At the PET-MAD-S 1.6+D3(BJ) (machine-learned potential) level, TiSnO4 (titanium tin oxide) (space group I41md) shows a formation energy referenced to the P42/mnm phases of SnO2 and TiO2 of 38.21 meV per atom.

At the PBEsol level, the (0 0 1) facet of K2TlVSe4 (potassium thallium vanadium selenide) (space group I-42m) (slab thickness = 19.1 Å) shows a specific surface energy of 0.21 J m-2.

According to r2SCAN, the point defect Cu_i (q = 0) in Ag2NaSbBr6 (space group R3) (30-atom supercell, elemental reference states) has a formation energy E_f of 1.59 eV.

At the PET-OMat-S (machine-learned potential) level, Ba4Pd5Rh3Cd4 intermetallic (space group Cm) shows an E_f of -0.32 eV/atom.

According to r²SCAN+D3(BJ), the (100) surface of V2Pd (space group P4/nmm) (7.4 Å film) (remark: doubtful: it includes the strain energy of another functional's geometry) has a specific surface energy of 2.78 J m-2.

According to r2SCAN, Mg2Pd3Sb (space group P-3m1) has an E_f of -0.65 eV/atom.

According to r2SCAN, the point defect V_Ga (q = 0) (5-fold site) in Ca2Rh4InGa3 intermetallic (space group P-4m2) (30 atoms/cell) has an electronic density of states near the Fermi level (within about 0.4 eV) of 0.453 states/eV per atom.

According to PET-OMat-S+D3(BJ) (machine-learned potential), Na2SrCoO4 (sodium strontium cobalt oxide) (space group I-4) has an incompressibility of 72 GPa.

At the r2SCAN level, the point defect Cl_S (site 1 of 5) in Zn5Cd2S5Te2 (space group R3m) (1/15 substitution) shows a cell length a of 4.097 Å, a lattice parameter c of 69.88 Å, an average nearest-neighbor distance at the 4-coordinate dopant site of 2.693 Å and a relative change in mean atomic volume of 2.022 %.

At the rVV10 level, Hf2Ti2S5Se3 (space group Pm) shows an electronic density of states near the Fermi level (within about 0.4 eV) of 0.222 states/eV per atom.

According to PET-OMat-S (machine-learned potential), the (11-20) facet of CaIn2Ge2 (calcium indium germanide) (space group P-3m1) (slab thickness = 6.6 Å) has a specific surface energy of 0.56 J m-2.

According to PBEsol, TiVO4 (titanium vanadium oxide) (space group Pmma) (remark: without LO-TO splitting) has a highest optical phonon frequency at Γ of 625 cm-1.

At the PBEsol level, the (0 0 1) facet of TaV2Si6 (tantalum vanadium silicide) (space group C222) (slab thickness = 12.8 Å) shows a specific surface energy of 2.43 J m-2.

At the r²SCAN+rVV10 level, the (1 0 0) facet of K3NiO2 (potassium nickel oxide) (space group P42/mnm) (slab thickness = 12.0 Å) shows a calculated bandgap energy of 0.00 eV.

At the r²SCAN+SOC level, the (0 0 1) facet of ScPtGe (scandium platinum germanide) (space group Pnma) (slab thickness = 3.7 Å) (remark: doubtful: it includes the strain energy of another functional's geometry) shows a specific surface energy of 1.62 J m-2.

At the r²SCAN+SOC level, the (11-20) facet of BaSrPtSi (barium strontium platinum silicide) (space group R3m) (slab thickness = 6.4 Å) shows an E_vac − E_F of 2.61 eV.

At the PBEsol level, gamma-Si3N4 (space group Fd-3m) shows an E_f of -1.14 eV/atom. In the lab, it shows a formation enthalpy of -776 kJ/mol, or -1.149 eV/atom (powder, oxide melt drop solution calorimetry).

According to PBEsol, the (0 1 0) facet of RuSb (ruthenium antimonide) (space group Pnma) (slab thickness = 9.5 Å) has an E_vac − E_F of 4.58 eV.

At the r2SCAN level, a (001) film of YAuSi (about 12 Å thick (on the ordered crystal's own axes), with La for the outermost Y) shows an electronic density of states near the Fermi level (within about 0.2 eV) of 0.506 states/eV per atom.

According to PBEsol+U, the point defect Pb_Al (6-fold site) in MgGaAlO4 (magnesium gallium aluminum oxide) (space group Cm) (1/8 substitution) has a total spin magnetic moment of the cell of 0.926 Bohr magnetons and a maximum atom-resolved spin moment of 0.240 Bohr magnetons.

According to r2SCAN, LaPt2Al3 intermetallic (space group P6/mmm) has an electronic density of states near the Fermi level (within about 0.4 eV) of 0.495 states/eV per atom.

At the HISS level, ZnPb3Se4 (space group Pm-3m) shows an average volume per atom of 26.9 Å^3/atom.

At the optB88-vdW level, the (10-10) facet of MgYRh intermetallic (space group P-62m) (slab thickness = 12.5 Å) shows an electronic density of states near the Fermi level (within about 0.2 eV) of 0.466 states/eV per atom.

According to AM05, Ta3VFe4P4 (space group Pm) (remark: doubtful: it includes the strain energy of another functional's geometry) has an E_f of -1.00 eV/atom.

According to PBEsol, the point defect P_Sb (site 1 of 3) in Ca2TiPd3Sb4 (calcium titanium palladium antimonide) (space group C222) (1/12 substitution) has a cell length a of 6.186 Å, a cell length b of 6.216 Å, a lattice parameter c of 11.40 Å, an average nearest-neighbor distance at the 4-coordinate dopant site of 2.451 Å and a relative change in mean atomic volume of -1.873 %.

According to MACE-MPA-0 (machine-learned potential), CoSbTe (space group P21/c) has an average volume per atom of 21.2 Å^3/atom.

According to HSE06, La4Ti3O12 (space group R-3) has an average volume per atom of 12.2 Å^3/atom. As measured, it has a volume of 12.33 Å³/atom (diffraction).

According to HSE06, a (10-10) surface slab of GaF3 (gallium fluoride) (about 7 Å thick, with chlorine in place of the outermost fluorine) has a calculated lowest direct band-gap energy E_dir of 5.840 eV.

According to PBEsol, the point defect Si_Al (site 2 of 3) in La2PtPd3Al4 intermetallic (space group P-4m2) (1/16 substitution) has a substitution energy of -0.26 eV.

At the vdW-DF2 level, a (001) film of Hf2Ta3 (about 9 Å thick ({433} on the underlying cubic axes), with Sc for the outermost Hf) shows an electronic density of states near the Fermi level (within about 0.2 eV) of 1.124 states/eV per atom.

At the r2SCAN level, the (11-20) facet of AuHf4C2P (space group P-6m2) (slab thickness = 8.3 Å) shows an electronic density of states near the Fermi level (within about 0.2 eV) of 0.274 states/eV per atom.

At the MN12-SX level, Ag2BaSiSe2Te2 (space group C2) shows a calculated maximum bandgap in the neighbourhood of the Fermi energy of 1.185 eV and a calculated energy gap between occupied and unoccupied states of 1.185 eV.